DFT results

When NiS (R3m) is measured, the volume is 13.96 Å³/atom (diffraction). r2SCAN+rVV10 predicts that tetragonal nickel monosulfide (space group No. 131) (ISPIN = 1) has an average volume per atom of 15.4 Å³/atom.